First-principles data

- ScRh₆AsP₃ (P-6): PBE volume 14.7 Å³ per atom
- Ni₂InSn (P4mm), pressurized to 4 GPa: r²SCAN density of states within about 0.2 eV of the Fermi level 0.377 states/eV per atom, mean Fermi velocity 6.057 10⁵ m/s
- Fe₂Co₃Ni (P3m1), under biaxial strain of +1.5% in the (11-20) plane: PBE magnetic moment 1.80 μB per atom
- BN (F-43m), +1% biaxial strain in the (001) plane: r²SCAN energy relative to the unstrained cell 3.130 meV/atom, mean in-plane stress, positive in tension 8.880 GPa
- La₃Si₂ (P4/mbm), pressurized to 3 GPa: SevenNet-l3i5 (machine-learned potential) volume 26.7 Å³ per atom
- SnSi₅C₆ (P3m1), under biaxial strain of -0.8% in the (0001) plane: GFN1-xTB (tight binding) calculated band gap 1.76 eV
- Cu2SnS3 (Cc), -0.8% biaxial strain in the (100) plane: MACE-MPA-0 (machine-learned potential) volume 20.1 Å³ per atom; vs expt.: unstrained Cu2SnS3 (Cc): volume 20.06 Å³/atom (293 K, diffraction)
- Ni₃Ag₃Sn₂ (Pm), under biaxial strain of +1.2% in the (001) plane: WC density of states within about 0.2 eV of the Fermi level 0.490 states/eV per atom, energy relative to the unstrained cell 2.350 meV/atom, mean in-plane stress, positive in tension 1.931 GPa
- NiPtGeSi (Pmn2₁): r²SCAN volume 14.3 Å³ per atom
- IrPtGeSi (Pmn21): PET-OMat-S (machine-learned potential) volume 15.6 Å³ per atom
- Zr2V3C2N3 (I4mm), on the lattice of Zr2Nb3C2N3: r²SCAN magnetic moment 0.43 μB per atom
- Y₂InGaO₆ (R3): PBEsol calculated band gap 2.85 eV
- In₂SeS (P-6m2), under biaxial strain of +3% in the (0001) plane: PBE+D3(BJ) lattice constant a 4.064 Å, lattice constant c 16.04 Å, density 4.932 g/cm³, mean distance to the nearest neighbour 2.619 Å, shortest distance from In to its first shell of neighbours 2.577 Å, longest distance from In to its first shell of neighbours 2.799 Å
- Cs₂PbF₆ (Fm-3m), pressurized to 0.5 GPa: HSE06@PBE calculated smallest direct gap 5.790 eV
- MgCdZn₄O₆ (P2/m): MACE-MPA-0 (machine-learned potential) formation energy -1.58 eV per atom
- HfZrTiN₃ (P3m1): r2SCAN+rVV10 density of states within about 0.2 eV of the Fermi level 0.343 states/eV per atom